Calculations on an iron-for-zinc substitution in Sc4ZnN3 (space group P63/mmc) (25% Fe doping) with DFT-PBEsol (remark: doubtful: the run may have ended in a false, metastable or unconverged electronic or spin state) yield a spin polarization ratio near the Fermi energy of -17.71 % and a net spin magnetisation per cell of 2.18 μ_B. Calculations on the (100) surface of RuB2 (space group Pmmn) (5.7 Å film) with DFT-r2SCAN yield a γ_surf of 2.65 J/m^2. With MACE-MPA-0 (machine-learned potential), we obtain for Mo3WCr2Pd2N2 (space group Fmmm) an incompressibility of 255 GPa. With DFT-HSE06, we obtain for NbV4W5 (space group P4/mmm) (remark: doubtful: it includes the strain energy of another functional's geometry) an enthalpy of formation of -0.06 eV atom⁻¹. With PET-OMAD-S (machine-learned potential), we obtain for ordered Sr4Te0.5Se2.5 (space group C2/m) a V/N of 34.6 Å^3/atom. With DFT-r2SCAN, we obtain for the (110) Sc2ZrPd surface (space group P4/mmm) (9.3 Å thin film) a calculated band-gap energy of 0.00 eV. Calculations on Y2Pd6B (space group P4/mmm) with rMS-RPBEl yield a density of states within about 0.4 eV of the Fermi energy of 0.368 states/eV per atom. With DFT-HSE06, we obtain for the (10-10) Ca2YGa6 surface (space group P6/mmm) (6.3 Å thin film) a work function φ of 3.93 eV. With DFT-PBEsol, we obtain for a silicon-for-antimony substitution in Ti3Sb (space group I4/mmm) (substitution level 1/9) a substitution energy of -0.37 eV. With HISS, we obtain for the (110) TiO2-II surface (space group Pbcn) (10.5 Å thin film) a VBM depth below vacuum of 9.04 eV. When TiO2 (P42/mnm) is measured, the ionisation energy is 8 eV ((110) face). With DFT-PBEsol, we obtain for a lead-for-indium substitution (site 2 of 2) in ordered In0.75Ga0.25As0.5Sb0.5 (space group Pmm2) (substitution level 1/12) a substitution energy of 0.97 eV. Calculations on the (110) Mg3Y4Ru2 surface (space group P2/m) (13.6 Å thin film) with DFT-PBEsol yield a work function φ of 3.23 eV. Calculations on the (001) Ti2TaW2Mo4 surface (space group C2/m) (6.7 Å thin film) with EV93 yield a calculated band-gap energy of 0.00 eV. Calculations on a barium-for-strontium substitution in SrPd4Ag (space group F-43m) (substitution level 1/4) with DFT-PBEsol yield a density of states within about 0.4 eV of the Fermi energy of 0.622 states/eV per atom. With HSE12s+SOC, we obtain for In3GaAs4 (space group Amm2) a calculated band-gap energy of 0.50 eV. Experiment gives In0.75Ga0.25As (alloy, F-43m) a band gap of 0.57 eV (12 K, band-to-band photoluminescence peak). With MACE-MPA-0 (machine-learned potential), we obtain for Yb3GdCu8 (space group P-4m2) a V/N of 16.9 Å^3/atom. With vdW-DF2, we obtain for the (110) surface of Y3Rh2In (space group P4/mmm) (7.2 Å film) (remark: doubtful: it includes the strain energy of another functional's geometry) a γ_surf of 0.87 J/m^2. With DFT-r2SCAN, we obtain for a silver-for-iron substitution in B2 CoFe (substitution level 1/16) a lattice parameter along the a axis of 2.848 angstrom, an average distance from the dopant site to its 8 nearest neighbors of 2.560 angstrom and a ΔV_atom/V_atom of 1.008 %. With HISS, we obtain for a neutral rhodium-site vacancy in Sc3Rh2Al (space group P4/mmm) (supercell of 24 atoms) a density of states within about 0.4 eV of the Fermi energy of 0.379 states/eV per atom. Calculations on the (001) surface of MgNb2S4 (space group Pnnm) (5.0 Å film) with DFT (LDA) yield a work function φ of 4.89 eV. With vdW-DF, we obtain for an indium-for-magnesium substitution in BaMgGa (space group P4/nmm) (substitution level 1/8) a density of states within about 0.4 eV of the Fermi energy of 0.649 states/eV per atom. With DFT (LDA), we obtain for a neutral tantalum-site vacancy in NaBi2TaO6 (space group R3) (40 atoms per supercell, pure elements as reference) (remark: doubtful: it includes the strain energy of another functional's geometry) an energy of formation of 13.62 eV. With DFT-r2SCAN, we obtain for the (100) surface of ZrPd6Au2 (space group C2/m) (16.8 Å film) a γ_surf of 1.61 J/m^2. With DFT-HSE06, we obtain for Ga3PAsSb (space group Cmc21) a V/N of 23.9 Å^3/atom. With HSE06+D3, we obtain for a two-dimensional (2D) nanosheet of InAt3 (space group C2/m) (2 monolayers) (remark: doubtful) an electron effective mass of 0.25 m_0. Calculations on a zinc-for-gallium substitution in Ga2Te5 (space group I4/m) (12.5% Zn doping) with DFT-HSE06 yield a calculated widest DOS gap near the Fermi level E_F of 1.491 eV and a calculated electronic gap between occupied and empty levels of 0.000 eV. When Ga2Te5 (I4/m) is measured, the smallest direct gap is 1.36 eV (film, optical absorption corrected for scattering). With DFT-r2SCAN, we obtain for a neutral Na vacancy in KNa2NiO2 (space group I4/mmm) (30-atom cell, from the pure elements) (remark: doubtful: the cells may be in different spin or electronic states, so their differences needn't come from the stated change) an energy of formation of 0.53 eV. Calculations on a neutral silicon interstitial in ordered Ge3.5Si3.5C (space group Cm) (32 atoms per supercell, pure elements as reference) with DFT-r2SCAN yield an energy of formation of 1.36 eV. With HISS, we obtain for the (101) Y8InSe4 surface (space group I4/m) (3.8 Å thin film) a work function φ of 3.25 eV. Calculations on ordered Sn1.5SiGe0.5N4 (space group Cm) with rev-vdW-DF2 yield an electron effective mass of 0.27 m_0. With DFT-HSE06, we obtain for the (100) MnBiS2Br surface (space group C2/m) (18.7 Å thin film) (remark: not the ground state) an electron affinity of 3.73 eV. Calculations on Au substituting for Cu (4-fold site) in La2PdCu3As4 (space group C222) (1 in 9) with DFT-r2SCAN yield a density of states within about 0.4 eV of the Fermi energy of 0.312 states/eV per atom.